{"compound": "GeSi3O8", "space_group": "C2, no. 5", "system": "(001) in-plane biaxial strain of -1.5%", "method": "rigid-ion Morse (force field)", "strain energy Es [meV/atom]": 0.925, "average in-plane stress (tensile positive) [GPa]": -0.745}
{"compound": "hexagonal lanthana", "space_group": "P-3m1, no. 164", "measured": "a = 3.94, c = 6.13 Å (hexagonal), density 6.51 g/cm³ (theoretical full density)", "method": "PBE", "lattice parameter a [Å]": 3.940, "cell length c [Å]": 6.188, "ρ_calc [g/cm^3]": 6.502, "average nearest-neighbor distance [Å]": 2.444, "smallest first-neighbour distance of oxygen [Å]": 2.370, "longest O–X distance (X = first-shell neighbor) [Å]": 2.742}
{"compound": "Ca3Y3Sn2", "space_group": "Pmmm, no. 47", "system": "in the Ca3La3Sn2 lattice", "method": "PBEsol", "DOS near EF (about ±0.2 eV) [states/eV per atom]": 1.089}
{"compound": "8H-silicon carbide", "system": "uniaxial strain ε = +1.5% along [11-20]", "measured": "unstrained SiC (8-layer polytype, P63mc): volume 10.34 Å³/atom (diffraction)", "method": "GFN1-xTB (tight binding)", "average volume per atom [Å3/atom]": 11.4}
{"compound": "GdRu4B4", "space_group": "P42/n, no. 86", "method": "PBE+U", "net magnetic moment μ [μ_B/atom]": 0.77}
{"compound": "Mg2CuO2Cl2", "space_group": "I4/mmm, no. 139", "method": "rev-vdW-DF2", "ρ_calc [g/cm^3]": 3.403, "average nearest-neighbor distance [Å]": 2.222, "lattice parameter a [Å]": 3.718, "cell length c [Å]": 15.18, "Mg-site bond length averaged over the 4 nearest neighbours [Å]": 2.316}
{"compound": "GeAs2CTe5", "space_group": "P3m1", "method": "MACE-MPA-0 (machine-learned potential)", "remark": "doubtful: it includes the strain energy of another functional's geometry", "ΔHf [eV per atom]": 0.43}
{"compound": "lanthanum scandate (LaScO3)", "space_group": "P3m1, no. 156", "system": "in the LaLuO3 lattice", "method": "PBEsol", "remark": "without LO-TO splitting", "highest optical phonon frequency at Γ [cm-1]": 574}
{"compound": "SnSiO4", "space_group": "F-43m, no. 216", "method": "LAK", "average volume per atom [Å3/atom]": 22.4}
{"compound": "Sn2SiC", "space_group": "Cm, no. 8", "method": "MACE-MPA-0 (machine-learned potential)", "ΔHf [eV per atom]": 0.33}
{"compound": "TaNb2VO10", "space_group": "Pm", "system": "-1.5% uniaxial strain along [100]", "method": "PBE+D3(BJ)", "average volume per atom [Å3/atom]": 12.3}
{"compound": "Hf4Ti3N7", "space_group": "C2/m, no. 12", "system": "uniaxial strain ε = +2% along [010]", "method": "r2SCAN", "longest Ti–X distance (X = first-shell neighbor) [Å]": 2.273, "mean lateral strain ε_lat [%]": -0.510}